First-principles data

hexagonal UCo₃B₂ (#191) | r2SCAN meta-GGA | volumetric mass density: 11.35 g/cm3 | signed distance to the hull of all other phases (positive above): -47 meV atom⁻¹ | crystal binding energy relative to isolated atoms: 5.69 eV per atom | density of states at the Fermi level: 0.40 per eV per atom
tetragonal NaGaTe₂ (#140) | r2SCAN+rVV10 | incompressibility: 27 GPa
monoclinic Ca₂PtTiO₆ (#14) | HSE06 hybrid DFT | calculated band gap Eg: 2.39 eV
monoclinic SbOCl (#15) | r2SCAN+rVV10 | V/N: 22.0 Å3/atom [measured: SbOCl (P21/c): volume = 22.66 Å³/atom (diffraction)]